compound & space group & system & functional & volume [Å³ per atom] & experiment \\
\hline
copper selenide (Cu$_{3}$Se$_{2}$) & R32, rhombohedral & - & HISS & 17.0 & Cu3Se2 (P-421m): volume = 17.54 Å³/atom (diffraction) \\
GeSi$_{2}$ & P$\bar{3}$m1, trigonal & biaxially strained by +1.2% in the (0001) plane & SevenNet-0 (machine-learned potential) & 21.8 & - \\
silver cadmium tin telluride (Ag$_{2}$CdSnTe$_{4}$) & I$\bar{4}$2m, tetragonal & +2% [001] uniaxial strain & PET-OMat-S (machine-learned potential) & 35.1 & - \\
intermetallic Sc$_{5}$IrIn$_{4}$ & P4/mmm, tetragonal & biaxially strained by -0.5% in the (001) plane & MACE-MPA-0 (machine-learned potential) & 21.4 & - \\
bismuth iodide (BiI) & Pm$\bar{3}$m, cubic & - & LDA & 30.5 & BiI (C2/m): volume = 39.78 Å³/atom (diffraction) \\
barium lanthanum manganese sulfide (BaLaMn$_{2}$S$_{5}$) & P4/mmm, tetragonal & biaxially strained by -0.75% in the (001) plane & MACE-MPA-0 (machine-learned potential) & 22.9 & - \\
silver cadmium indium sulfide (AgCd$_{2}$InS$_{4}$) & I$\bar{4}$2m, tetragonal & - & PET-MAD-S 1.6+D3(BJ) (machine-learned potential) & 24.6 & - \\
Rb$_{2}$NbBr$_{2}$I$_{4}$ & I4/mmm, tetragonal & - & PBEsol & 37.0 & - \\
intermetallic FeCoSn & P6$_{3}$/mmc, hexagonal & - & PBEsol & 13.7 & - \\
cadmium mercury zinc sulfide (Cd$_{2}$HgZnS$_{4}$) & Pm, monoclinic & 46% unlike-species pairs, Pm ordering & Stillinger-Weber (force field) & 23.6 & - \\
Cu$_{3}$Te$_{6}$BrCl$_{2}$ & P1, triclinic & - & PET-OMat-S (machine-learned potential) & 27.5 & - \\
titanium vanadium chromium nitride (TiVCrN$_{3}$) & P3m1, trigonal & - & MACE-MPA-0 (machine-learned potential) & 8.8 & - \\